Computed values

formula & space group & system & theory & remark & calculated smallest direct gap [eV] & experimental value \\
\hline
Cu$_2$InAlSe$_4$ & P$\bar{3}$m1 & - & HSE & - & 1.708 & - \\
CdSnS$_3$ & R$\bar{3}$ & - & HSE03 & - & 1.495 & - \\
ScTaO$_4$ (scandium orthotantalate) & P$\bar{4}$m2 & - & r²SCAN0 & - & 5.429 & - \\
WMo$_3$S$_3$Se$_5$ & P3m1 & (0001) biaxial strain, ε$_∥$ = +3%, ε$_⊥$ = 0 & GFN1-xTB (tight binding) & - & 0.683 & - \\
HfZr3O8 & I4/mmm & - & HSEsol & - & 4.957 & - \\
beta-platinum(IV) oxide & Pnnm & (001) biaxial strain, ε$_∥$ = +2.4%, ε$_⊥$ = 0 & HSE06@PBE & - & 1.605 & - \\
GaN (gallium(III) nitride) & - & - & HSE & - & 3.038 & band gap 3.4 eV (2H) \\
B2NP & Cmm2 & - & PBEsol+D3(BJ) & - & 1.026 & - \\
ZrSe$_2$ (zirconium(IV) selenide) & - & atomically thin sheet & PBE0@PBE & - & 2.790 & - \\
PbZnSe$_2$ & P$\bar{6}$m2 & - & HSE & doubtful: the step to a band edge, which was taken from another method's bands, may not hold here & 0.629 & - \\
BaSe & Fm-3m & on the lattice of SrSe & HSE06+D3(BJ) & - & 2.683 & unstrained BaSe (NaCl type, Fm-3m): smallest direct gap 3.66 eV (single crystal, 2 K, direct gap at X point) \\
Al$_2$B$_2$N$_3$P & Amm2 & - & HSE06@PBE & doubtful: the step to a band edge, which was taken from another method's bands, may not hold here & 1.423 & - \\
Al$_2$SeS & P$\bar{6}$m2 & - & PBE+D3(BJ) & - & 2.340 & - \\
Rb$_3$K$_3$Ag$_2$O$_2$ & P$\bar{4}$m2 & - & PBE0@PBE & - & 2.205 & - \\
TiWO$_5$ & I4mm & at the lattice parameters of HfWO$_5$ & HSE03 & - & 1.548 & - \\
RbPb$_2$PBr$_2$ & P$\bar{6}$m2 & (0001) biaxial strain, ε = -1% & HSE06@PBE & - & 0.654 & - \\
Ga$_3$AlP$_2$As$_2$ & Pmm2 & - & HSE06@PBE & - & 1.867 & - \\
tetragonal PbTiO3 & P4mm & +3.6% biaxial strain in the (100) plane & GGA-PBE & - & 2.465 & - \\
Janus SnSSe & - & - & HSE & - & 1.848 & - \\
Zn2SeTe & P3m1 & +3% uniaxial strain along [0001] & GGA-PBEsol & - & 0.217 & unstrained ZnSe0.5Te0.5 (alloy, F-43m): band gap 2.12 eV \\
matlockite (PbFCl) & - & ε_[001] = -4.5%, uniaxial & GW (G0W0 from PBE) & - & 4.846 & unstrained PbFCl (P4/nmm): optical gap 4.59 eV (single crystal, transmission edge) \\
Pb$_2$ZrSnO$_6$ & Pmm2 & ε_[100] = +1.5%, uniaxial & mBJ & - & 3.710 & - \\
PbCdSeTe & R3m & - & HSE & - & 1.317 & - \\
spinel cadmium aluminum sulfide & - & - & HSE & - & 3.545 & CdAl2S4 (tetragonal, I-4): band gap 4.2 eV (approximate) \\
TiSn2S5Se & P3m1 & +0.75% uniaxial strain along [0001] & HSEsol & doubtful: the step to a band edge, which was taken from another method's bands, may not hold here & 0.896 & - \\
Ga$_2$AlP$_3$ & P6$_3$mc & - & HSE06@PBE & - & 2.430 & - \\
B$_3$N$_2$As & P$\bar{6}$m2 & - & r²SCAN+rVV10 & - & 0.271 & - \\
ScNbO$_4$ (scandium orthoniobate) & P$\bar{4}$m2 & at 12 GPa & GGA-PBEsol & - & 2.278 & ScNbO4 (P2/c): optical gap 4.8 eV (from a fit with excitons, not a Tauc plot, at room temperature, by diffuse reflectance, on a powder) \\
h-magnesia & - & (11$\bar{2}$0) biaxial strain, ε = -0.8% & GGA-PBE & - & 3.330 & unstrained MgO (cubic, Fm-3m): band gap 7.5 eV \\
SnSi7 & P-4m2 & - & GW (G0W0 from PBE) & - & 0.824 & - \\
WMoO$_6$ & P4mm & (001) biaxial strain, ε = +1.2% & GGA-PBE & - & 0.177 & - \\
Ga3AlN4 & P3m1 & - & HSE06@PBE & - & 3.386 & Ga3AlN4 (alloy, P63mc): band gap 3.95 eV (film, 106 nm, 300 K, spectroscopic ellipsometry) \\